First-principles data

| crystal | symmetry | system | expt. | functional | remark | result |
|---|---|---|---|---|---|---|
| Co4Hf3V | P4/mmm | - | - | MACE-MPA-0 (machine-learned potential) | without LO-TO splitting | highest-frequency Γ mode without LO–TO splitting 196 cm⁻¹ |
| C2H8BrN | C2/m | - | - | HSE06+D3 | - | calculated E_g (direct) 6.313 eV; hole eff. mass (directional harmonic avg.) 1.970 mₑ |
| 27H-carborundum | P3m1 | - | SiC (hexagonal, P63mc): band gap 2.86 eV (single crystal) | DD-RSH-CAM | - | calculated energy gap 3.05 eV |
| Y5CuIn4 | P4/mmm | - | - | AM05 | - | density of states N(E) averaged over approximately E_F ± 0.2 eV 0.721 states/eV per atom |
| Ga5Ni2Pt2Ru | P4mm | - | - | PET-OMat-S (machine-learned potential) | - | volume 13.9 Å³/atom |
| Ta4WSSe9 | R3m | - | - | DFT-LDA | doubtful: it includes the strain energy of another functional's geometry | heat of formation -0.78 eV atom⁻¹ |
| Hf2Pt6Sc3Ta | Cmmm | - | - | SevenNet-l3i5 (machine-learned potential) | - | lowest optical-branch frequency at the BZ center (negative for an imaginary mode) -45.59 cm⁻¹ |
| HfSiO4 (hafnium(IV) silicate) | I4_1/amd | +1% biaxial strain in the (001) plane | unstrained HfSiO4 (I41/amd): volume 10.73 Å³/atom (diffraction) | MACE-MPA-0 (machine-learned potential) | - | volume 11.2 Å³/atom |